Sr2Nb2S7 (space group Cmc21) by PBEsol → mean atomic volume 22.8 Å3/atom
CaO2 (space group C2/c), +1% uniaxial strain along [010] by r²SCAN+D4 → mean atomic volume 12.3 Å3/atom
AuCN (space group P6mm, no. 183) by sX-LDA → mean atomic volume 17.0 Å3/atom
Li2MgZnH6 (space group R3), at 12 GPa by N12 → mean atomic volume 7.1 Å3/atom
Sc2InGaN4 (space group Cmmm), +3.6% biaxial strain in the (100) plane by r2SCAN → mean atomic volume 12.0 Å3/atom
PbTe (space group P63/mmc, no. 194), +0.8% [11-20] uniaxial strain by PBEsol0 → mean atomic volume 33.9 Å3/atom [observed: unstrained PbTe (Fm-3m): volume 29.18 Å³/atom (diffraction)]
BaHfAs2O8 (space group C2/m, no. 12), external pressure of 16 GPa by SevenNet-0 (machine-learned potential) → mean atomic volume 12.8 Å3/atom
MgTlSbCl6 (space group P312, no. 149) by PBEsol → mean atomic volume 29.6 Å3/atom
Sc2Zr2FeRuCo2 (space group I4mm, no. 107), (001) biaxial strain, ε = +1.2% by r²SCAN+rVV10 → mean atomic volume 16.0 Å3/atom
La2RuAg (space group P21/m, no. 11) by BEEF-vdW → mean atomic volume 27.4 Å3/atom
YAlWS6 (space group P312, no. 149) by PBEsol → mean atomic volume 20.8 Å3/atom
ordered Zr0.25Hf0.75C (space group Cmmm, no. 65) by SOGGA → mean atomic volume 12.3 Å3/atom
Ir2CuNiAl4 (space group C222, no. 21) by HSE06 → mean atomic volume 13.1 Å3/atom
ordered LiBa0.5Ca0.5Sb (space group P-3m1, no. 164) by MS1 → mean atomic volume 28.2 Å3/atom
GeTe2 (space group Pbcn, no. 60) by HSE12+SOC → mean atomic volume 30.8 Å3/atom
ZrIrPtZn (space group I-4m2, no. 119) by BEEF-vdW → mean atomic volume 16.4 Å3/atom